Crystal; Symmetry; Theory; Result; measured
ZrTaRu2; Fm-3m, no. 225; r2SCAN; ΔE_f -0.52 eV atom⁻¹; -
Ag5In2O6; P-31m; r2SCAN; ΔE_f -0.80 eV atom⁻¹; -
Li7Fe2O9; P1; r²SCAN+U; mean atomic volume 8.2 Å³ per atom; -
Fe3F8; C2/m, no. 12; r²SCAN+U; "volumetric mass density 3.70 g cm⁻³; signed distance to the hull of all other phases (positive above) 75 meV atom⁻¹"; -
UScCoIr5; P4/mmm; PBE; ΔE_f -0.58 eV atom⁻¹; -
LuIrZn2; Fm-3m; PBE; "volumetric mass density 12.58 g cm⁻³; signed distance to the hull of all other phases (positive above) 150 meV atom⁻¹; cohesion energy 3.82 eV atom⁻¹; density of states at the Fermi level 0.65 per eV per atom"; -
GeSi3O8; P-4; r2SCAN; mean atomic volume 15.0 Å³ per atom; -
FeMoO4; P2/c, no. 13; r²SCAN+U; "volumetric mass density 5.36 g cm⁻³; signed distance to the hull of all other phases (positive above) 5 meV atom⁻¹"; FeMoO4 (β (MnMoO4 type, monoclinic), C2/m): density = 4.368 g/cm³ (X-ray density)
SrMn2Sb2; I4_1md, no. 109; HSE06; "largest local moment 4.41 Bohr magnetons; saturation magnetic polarisation J_s 0.00 T"; -
Nb4FeSi; P4/mcc, no. 124; r2SCAN; mean atomic volume 16.2 Å³ per atom; -
Re2SbO6; C2/c; r2SCAN; mean atomic volume 12.1 Å³ per atom; -
KZnSb; P6_3/mmc, no. 194; optB86b-vdW; ΔE_f -0.42 eV atom⁻¹; -
BiAlF6; P4_122, no. 91; PBE0; theoretical electronic band gap 7.13 eV; -
Rb2AgRhBr6; P-3m1; HSE06; theoretical min. direct gap 2.29 eV; -
Cs4Pu3O11; C2/m; r2SCAN; mean atomic volume 19.7 Å³ per atom; -
double perovskite Sr2YTaO6; -; HSE06; theoretical electronic band gap 5.50 eV; band gap = 4.7 eV (powder, diffuse reflectance)